First-principles data

Ag1 Cd1 Cu1 S4 Si1 (I-4); r²SCAN; formation energy from the elements -0.60 eV atom⁻¹
Ga3 Ru1 Tb1 (Pm-3m); r²SCAN; formation energy from the elements -0.64 eV atom⁻¹
K2 Mg1 Sn1 Te4 (I-42m); HSE06; formation energy from the elements -0.87 eV atom⁻¹
Cl6 Li1 Rb2 Sb1 (Fm-3m); r2SCAN+rVV10; formation energy from the elements -1.80 eV atom⁻¹
Ca1 Fe1 O6 Si2 (C2/c); HSE06; formation energy from the elements -2.76 eV atom⁻¹; vs measured: formation enthalpy = -2849.2 kJ/mol (hedenbergite, 298 K)
C6 Ta5 V1 (C2/m); r2SCAN+rVV10; formation energy from the elements -0.69 eV atom⁻¹
Al1 Cl3 La3 (Pm-3m); r2SCAN+rVV10; formation energy from the elements -1.79 eV atom⁻¹
Al3 Rh2 Sr1 (Cmcm); r²SCAN; formation energy from the elements -0.82 eV atom⁻¹
P4 S6 (P2₁/m); r2SCAN+rVV10; formation energy from the elements -0.16 eV atom⁻¹; vs measured: P2S3 (phase not stated): formation enthalpy = -19.2 kcal/mol (relative to white phosphorus)
Mg12CTe8Se4 (P1), no spin; r2SCAN+rVV10; formation energy from the elements -0.90 eV atom⁻¹
Cd1 Cu2 Y2 (P4/mbm); r²SCAN; formation energy from the elements -0.31 eV atom⁻¹
CaSeO4 (I41/a); optB86b-vdW; formation energy from the elements -1.78 eV atom⁻¹; vs measured: CaSeO4 (phase not stated): formation enthalpy = -265.25 kcal/mol (298 K)
Co1 S16 Se15 Y16 (P1); r²SCAN; formation energy from the elements -1.94 eV atom⁻¹
Hf2 Si4 Ta3 (P4₁2₁2); r²SCAN; formation energy from the elements -0.80 eV atom⁻¹
Ba6 S8 Zr1 (Fm-3m); r2SCAN+rVV10; formation energy from the elements -2.31 eV atom⁻¹
Heusler Ru2NbGa (Fm-3m); r²SCAN; formation energy from the elements -0.59 eV atom⁻¹
RbMnGaF6 (P312); r²SCAN; formation energy from the elements -2.97 eV atom⁻¹
6H-CaAlSi; r²SCAN; formation energy from the elements -0.44 eV atom⁻¹
Au3 Cd5 Sr2 (Ibam); r²SCAN; formation energy from the elements -0.46 eV atom⁻¹
Ga2 Li1 Mg1 (I4/mmm); r2SCAN+rVV10; formation energy from the elements -0.22 eV atom⁻¹
orthorhombic SrPbO₃ (Pnma); r2SCAN+rVV10; formation energy from the elements -1.99 eV atom⁻¹; vs measured: formation enthalpy = -949.4 kJ/mol (powder, 298.15 K, isoperibol solution calorimetry in 6M HCl)
Ca1 O4 Y2 (Pnma); HSE06; formation energy from the elements -3.44 eV atom⁻¹
Gd7Sc8RuO16 (Pm); r²SCAN; formation energy from the elements -2.86 eV atom⁻¹
La6 O12 W1 (R-3), no spin; r²SCAN; formation energy from the elements -3.50 eV atom⁻¹; vs measured: La6 O12 W1 (phase not stated): formation enthalpy = -6412 kJ/mol